First-principles data

With DFT (r2SCAN), we obtain for Al3CoNi2Ru2 (No. 160) (+1% uniaxial strain along [1-100]) a magnetic moment per atom of 0.4 μB/atom.
With hybrid DFT (HSE06), we obtain for Bi4CrTe7 (No. 12) (-0.8% biaxial strain in the (010) plane) a magnetic moment per atom of 0.3 μB/atom.
Calculations on UAsTe (P4/nmm) (+3% biaxial strain in the (001) plane) with HISS (remark: doubtful: the run may have ended in a false, metastable or unconverged electronic or spin state) yield a magnetic moment per atom of 0.7 μB/atom. Experiment gives unstrained UAsTe (I4/mmm) a saturation moment per atom of 0.43 μB (magnetization).
Calculations on Co2NiPdPt2 (No. 99) with DFT (r2SCAN) yield a magnetic moment per atom of 1.0 μB/atom.
With r2SCAN+rVV10, we obtain for Al2LaO6Ti (No. 123) (on the lattice of LaYAl2O6) a magnetic moment per atom of 0.1 μB/atom.
Calculations on CoGeRhTi (No. 160) (-0.8% biaxial strain in the (0001) plane) with DFT (r2SCAN) yield a magnetic moment per atom of 0.0 μB/atom.
With DFT-PBEsol, we obtain for Al3Co2 (No. 139) a magnetic moment per atom of 0.2 μB/atom.
Calculations on YCrFeCoC (Pmmm) (-3% biaxial strain in the (001) plane) with DFT (r2SCAN) yield a magnetic moment per atom of 0.8 μB/atom.